DFT results

| Compound | Symmetry | Case | Functional | Remark | Result | experiment |
|---|---|---|---|---|---|---|
| Ti2V2C3 | C2/m | -2.25% biaxial strain in the (001) plane | DFT-r2SCAN | - | d_max from C to its first coordination shell 2.142 angstrom; ε_⊥ (normal to the (001) plane) 1.261 % | - |
| D022 VAl3 | I4/mmm | -1% biaxial strain in the (110) plane | HSEsol | - | calculated band-gap energy 0.00 eV | - |
| beta-Nb2C | P-31m | - | DFT-PBEsol | - | V/N 13.7 Å3/atom | - |
| Ta6PdPt | Pm-3 | +1.6% uniaxial strain along [111] | DFT (LDA) | - | mean density of states in a window of roughly ±0.2 eV centred on E_F 1.073 states/eV per atom | - |
| ScNiO3 | R3c | - | MACE-MPA-0 (machine-learned potential) | - | lowest ω_opt(Γ) (< 0 if imaginary) 52.75 1/cm | - |
| PbLaBiZrO₆ | R3 | - | DFT-r2SCAN | - | optical absorption threshold at 10 per micron 3.780 eV; reflectivity at 589 nm 17.30 %; index of refraction at 589 nm 2.425; optical extinction coefficient at a wavelength of 589 nm 0.000; index of refraction at 193 nm 2.295; optical extinction coefficient at a wavelength of 193 nm 1.691 | - |
| TiSnS2Se2 | Cm | -0.8% uniaxial strain along [010] | r2SCAN+D3(BJ) | - | lattice constant a 13.63 angstrom; cell length b 3.557 angstrom; c lattice constant 6.429 angstrom; ρ_calc 4.691 g cm⁻³; nearest-neighbor distance averaged over all atoms 2.508 angstrom; smallest first-neighbour distance of tin 2.562 angstrom | - |
| Co₃Ga | Pm-3m | biaxially strained by -2% in the (001) plane | DFT-PBEsol | - | magnetic moment 0.97 μ_B/atom | - |
| ε-Au₃In | - | - | DFT-r2SCAN | - | lattice constant a 4.721 angstrom; cell length b 6.003 angstrom; c lattice constant 5.191 angstrom; ρ_calc 15.93 g cm⁻³; nearest-neighbor distance averaged over all atoms 2.920 angstrom | a = 4.746, b = 5.864, c = 5.168 Å (diffraction, on the paper's own axes) |
| Eu₂SnSeTe₂ | Immm | - | SevenNet-0 (machine-learned potential) | - | V/N 33.3 Å3/atom | - |
| C4N5S3 | P-1 | at 4 GPa | r2SCAN+D3(BJ) | - | V/N 11.7 Å3/atom | C4N5S3 (P-1) at ambient pressure: volume 13.91 Å³/atom (293 K, diffraction) |
| C₈H₁₀N₁₄O₄ | P-1 | +2% biaxial strain parallel to (001), zero out-of-plane strain | PBEsol0 | - | calculated direct gap E_g,dir 4.178 eV | - |
| C₂₂H₂₄S₂ | P-1 | at 3 GPa | r2SCAN+D3(BJ) | - | effective mass of electrons 4.11 m_0 | - |
| MnCo₂Ni | I-4m2 | - | HSE12 | - | mean density of states in a window of roughly ±0.2 eV centred on E_F 0.306 states/eV per atom; near-E_F spin polarization -38.14 %; maximum local spin moment 3.677 μB | - |
| HfTiZr₂Se₂Te₆ | P1 | - | OFR2 | doubtful: it includes the strain energy of another functional's geometry | formation energy per atom -1.03 eV per atom | - |
| K2NiF4-type calcium orthogermanate | I4/mmm | biaxially strained by +1.5% in the (001) plane | rigid-ion Morse (force field) | - | V/N 11.9 Å3/atom | unstrained Ca2GeO4 (Pnma): volume 14.46 Å³/atom (295 K, diffraction) |
| VTiTaGe3 | Imm2 | - | DFT-r2SCAN | - | formation energy per atom -0.14 eV per atom | - |
| TiC | P-6m2 | on the lattice of WC | MACE-MPA-0 (machine-learned potential) | - | elastic stiffness coefficient c44 27.13 GPa; ν (Hill average) 0.409; aggregate compressional wave velocity V_P 8.526 km s⁻¹; polycrystalline shear wave velocity 3.340 km s⁻¹; elastic-constant Debye temperature T_D 519.1 K | unstrained TiC (Fm-3m): longitudinal speed of sound 10.03 km/s (298 K), transverse speed of sound 6.1 km/s (ceramic, 96% dense, pulse-echo ultrasonic), Debye temperature 923 K; unstrained TiC (phase not stated): Poisson's ratio 0.19 (near-stoichiometric) |
| PbGe₄SiN₈ | I-4 | -0.8% [001] uniaxial strain | DFT-PBEsol | - | strain energy per atom 0.345 meV/atom; uniaxial stress (tension positive) -0.983 GPa | - |
| SrB2S4 | R-3 | - | DFT-PBEsol | - | K_0 28 GPa | - |
| Au₈Ag | I4/mmm | -0.5% [110] uniaxial strain | DFT-r2SCAN | - | mean density of states in a window of roughly ±0.2 eV centred on E_F 0.236 states/eV per atom | - |
| ordered ZnSe₀.₂Te₀.₈ | Cm | +2% [001] uniaxial strain | DFT-PBEsol | - | V/N 27.1 Å3/atom | - |
| PuGa₂ | P6/mmm | biaxially strained by +0.75% in the (11-20) plane | DFT (LDA) | - | mean density of states in a window of roughly ±0.2 eV centred on E_F 2.413 states/eV per atom; mean magnitude of the group velocity on the Fermi surface 1.255 10⁵ m/s; near-E_F spin polarization 72.53 %; maximum local spin moment 5.111 μB | - |
| InBN₂ | R3m | - | GW (G₀W₀@PBEsol) | - | calculated direct gap E_g,dir 1.687 eV | - |